First-principles data

ordered Cd₀.₅Hg₀.₅S, film, in (11-20) orientation,, thickness ≈ 8 Å, indexed as {110} in the underlying cubic cell, Se substituted for the outermost S | HSE06@PBE | calculated band gap: 1.76 eV
WSiGe (010) surface [Pmmn, no. 59], 8.1 Å slab | r²SCAN | density of electronic states g(E) within roughly 0.2 eV on either side of the Fermi level: 0.598 states/eV per atom
SrHfBi₂Sb₄ [P4/mmm, no. 123] | PET-OMat-S (machine-learned potential) | c11: 70.91 GPa | c12: 50.54 GPa | c13: 44.31 GPa | c33: 69.74 GPa | c44: 12.01 GPa | highest Γ-point phonon frequency of the simulation cell: 110.3 cm⁻¹
YSi₂ [P6/mmm, no. 191], Cᵢ⁰ center, periodic cell with 24 atoms | PBEsol | greatest distance moved by any host atom: 0.129 Å
Ta₂VN₃ [P3, no. 143], Ti(Ta) center (site 2 of 4), doped with 25% titanium | LDA | density of electronic states g(E) within roughly 0.4 eV on either side of the Fermi level: 0.185 states/eV per atom
ordered Zr₀.₅Ti₀.₅O₂ [I-4m2, no. 119], V(Ti)⁰ center, 30-atom host supercell, chemical potentials taken from the elemental phases | LDA (remark: doubtful: it includes the strain energy of another functional's geometry) | formation energy: 16.00 eV
BaSrPt₂As₂ [P-3m1, no. 164], Ca(Ba) center, 1 of 4 replaced | PBEsol | lattice parameter a: 4.252 Å | cell parameter along the c axis: 9.143 Å | mean dopant-site bond length (CN = 12): 3.364 Å | lattice volume change on a per-atom basis: -1.847 %
MnFeNi₂ (110) surface [Pmmm, no. 47], 8.3 Å slab | PBE | magnetic moment per atom: 1.97 Bohr magnetons per atom
ZnWO₄ [F-43m, no. 216], substitutional vanadium impurity at the tungsten site, doped with 25% vanadium | PBE+U | net spin magnetization integrated over the cell: 1 μB | largest atomic spin magnetic moment: 0.263 μB
wurtzite AlAs, V(As)⁰ center, 72-atom supercell, Al-rich conditions | PBE+D3 (remark: doubtful: it includes the strain energy of another functional's geometry) | formation energy: 2.96 eV
MgLa2TiO6 [R-3], (11-20) surface, 11.1 Å film | PBE | electron affinity χ: 2.77 eV
ordered Si₀.₅Ge₀.₅ [Fmmm, no. 69] | PBE | cell volume per atom: 17.2 A^3/atom
AlIn₂P₂As [Cm, no. 8] | PET-MAD-S 1.6+D3(BJ) (machine-learned potential) | longitudinal wave velocity of the polycrystalline aggregate: 5.021 km/s | vt (polycrystal): 2.733 km/s | Debye temperature from elastic constants: 313.1 K
ordered Mg₀.₅Cd₀.₅Se [R3m, no. 160], V(Se)⁰ center (next to 3 Cd and 1 Mg), 28-atom host supercell, chemical potentials taken from the elemental phases | r2SCAN+D4 | formation energy: 3.12 eV
tetragonal PtO (101) surface, 8.0 Å slab | PBEsol | surface formation energy: 1.04 J m⁻²
Sn4Se7S [R3m] | PBE | bulk modulus B0: 31 GPa
SbSI [Pnma, no. 62] | HSE06@PBE | calculated largest eigenvalue gap in the neighborhood of the Fermi level: 2.243 eV | calculated occupied-unoccupied gap: 2.243 eV; vs observed: band gap 1.89 eV (paraelectric orthorhombic Pnma, single crystal, 300 K, optical absorption spectroscopy)
ordered In₀.₅Ga₀.₅Se [P6₃mc, no. 186], two-dimensional (2D) nanosheet, number of layers: 2 | PBE+D3(BJ) (remark: doubtful) | ionisation energy: 5.38 eV
Cr3TaCN3 [P3m1], B substituting for C, 1 in 4 | r²SCAN | density of electronic states g(E) within roughly 0.4 eV on either side of the Fermi level: 0.485 states/eV per atom
Fe₃Ni₂ (10-11) surface [R-3m, no. 166], 9.9 Å slab | PBE | density of electronic states g(E) within roughly 0.2 eV on either side of the Fermi level: 1.178 states/eV per atom | spin polarization near the Fermi level: -73.45 % | largest atomic spin magnetic moment: 2.843 μB
LaNiC₂, film, in (010) orientation,, approximately 9 Å thick, indexed in the unit cell of the ordered structure | PBEsol | calculated band gap: 0.00 eV
Sr₂AgAuBi₂ (11-20) surface [P-6m2, no. 187], 4.9 Å slab | PET-OMAD-S (machine-learned potential) | surface formation energy: 0.62 J m⁻²
In4Te2SeS [P3m1], As substituting for Se, 1 in 4 | optB86b-vdW (remark: doubtful: the moment doesn't fit the electron count, so bands are partly filled on this k-mesh) | net spin magnetization integrated over the cell: 0.556 μB | largest atomic spin magnetic moment: 0.045 μB
MgHgTe2 [R3m] | r²SCAN | lattice parameter a: 4.624 Å | cell parameter along the c axis: 22.43 Å
SiO₂ [C2, no. 5], V(O)⁰ center (site 4 of 5), periodic cell with 24 atoms | PBEsol | calculated largest eigenvalue gap in the neighborhood of the Fermi level: 4.791 eV | calculated occupied-unoccupied gap: 4.791 eV; vs observed: undoped SiO2 (amorphous, fused silica): band gap 9.0 eV (298 K)
Sn3H, sheet, with Br for the outermost H | HSE06 | calculated band gap: 0.00 eV
rock-salt SrO [Fm-3m], (001) surface, 7.8 Å film | PBE | calculated Eg^dir: 2.316 eV; vs observed: bulk SrO (NaCl type, Fm-3m): smallest direct gap 5.79 eV (single crystal, 2 K, direct gap at X point)
ordered In₀.₇₅Ga₀.₂₅P [Amm2, no. 38] | r2SCAN+D3(BJ) | arithmetic mean of the Voigt and Reuss shear moduli: 38.55 GPa | polycrystalline Young's modulus (Hill): 98.85 GPa | Hill-averaged Poisson ratio: 0.282 | hardness (Vickers, empirical estimate): 5.821 GPa | longitudinal wave velocity of the polycrystalline aggregate: 5.225 km/s | vt (polycrystal): 2.879 km/s
SnGe2 [P-3m1], Bi substituting for Sn, 1 in 8 | LDA | density of electronic states g(E) within roughly 0.4 eV on either side of the Fermi level: 0.195 states/eV per atom
Zr₂AlN [P6₃/mmc, no. 194] | PBEsol | density of electronic states g(E) within roughly 0.2 eV on either side of the Fermi level: 0.378 states/eV per atom
4H-Ag [P63/mmc], (0001) surface, 11.7 Å film | PBE | work function Φ: 4.43 eV; vs observed: Ag (Fm-3m): work function 4.3 eV (approximate)
NbC [P-6m2] | PBEsol | cell volume per atom: 11.3 A^3/atom; vs observed: NbC (Fm-3m): volume 11.16 Å³/atom (diffraction)